Simulation summary

According to r2SCAN+rVV10, Hf2InC MAX phase in P63/mmc has a volume per atom of 17.4 A^3/atom. According to r²SCAN, Mg5S4Se in No. 139 has a volume per atom of 18.2 A^3/atom. At the r²SCAN level, BaInSn in No. 194 shows a volume per atom of 35.0 A^3/atom. According to r2SCAN+U, Ac3Fe2O9 in No. 164 has a volume per atom of 12.9 A^3/atom. At the r2SCAN+U level, K2NiO2 in No. 139 shows a volume per atom of 19.7 A^3/atom. When K2NiO2 (I4/mmm) is measured, the volume is 20.06 Å³/atom (diffraction). According to r²SCAN, Al5As3Se3 in Cm has a volume per atom of 23.9 A^3/atom. According to HSE06, forsterite (magnesium orthosilicate) in No. 62 has a volume per atom of 10.3 A^3/atom. In experiments on Mg2SiO4 (Pnma), the volume is 10.34 Å³/atom (diffraction). At the HSE06 level, AgBHg2Se4 in No. 82 shows a volume per atom of 24.1 A^3/atom. At the r²SCAN level, Mo7W5 in No. 10 shows a volume per atom of 15.7 A^3/atom. At the r2SCAN+U level, NiO2Rb2 in No. 139 shows a volume per atom of 22.6 A^3/atom. In the lab, it shows a volume of 22.82 Å³/atom (diffraction). At the r2SCAN+rVV10 level, cadmium arsenate (Cd3(AsO4)2) in No. 14 shows a volume per atom of 13.8 A^3/atom. As measured, it has a volume of 13.91 Å³/atom (diffraction). At the r2SCAN+rVV10 level, BaMgF4 in Cmc21 shows a volume per atom of 14.1 A^3/atom. Experiment gives BaMgF4 (Cmc21) a volume of 14.43 Å³/atom (10 K, diffraction). At the r2SCAN+rVV10 level, Sc7In3 in Cmmm shows a volume per atom of 22.9 A^3/atom. According to r²SCAN, Zr2SiSb3 in P-4m2 has a volume per atom of 22.2 A^3/atom. According to HSE06, LaTmO3 in Pnma has a volume per atom of 14.7 A^3/atom. At the r2SCAN+rVV10 level, cristobalite-like GeSe2 in I-42d shows a volume per atom of 27.0 A^3/atom. According to r²SCAN, Li5O4Sc in No. 61 has a volume per atom of 10.0 A^3/atom. At the r²SCAN level, rhodium (Rh) shows a volume per atom of 13.7 A^3/atom. As measured, it has a volume of 13.75 Å³/atom (diffraction). At the r2SCAN+rVV10 level, CsO6Rb in No. 140 shows a volume per atom of 19.1 A^3/atom. At the PBE0 level, InAsO3 in R3m shows a volume per atom of 15.6 A^3/atom. At the r²SCAN level, LaRhGa4Ge2 in P4/mmm shows a volume per atom of 19.1 A^3/atom. At the r²SCAN level, Th5Ge4Se in Immm shows a volume per atom of 28.0 A^3/atom. According to r²SCAN, LuNiSi2 in No. 63 has a volume per atom of 15.4 A^3/atom. At the r²SCAN level, Nb4O12Sr3 in No. 229 shows a volume per atom of 13.5 A^3/atom.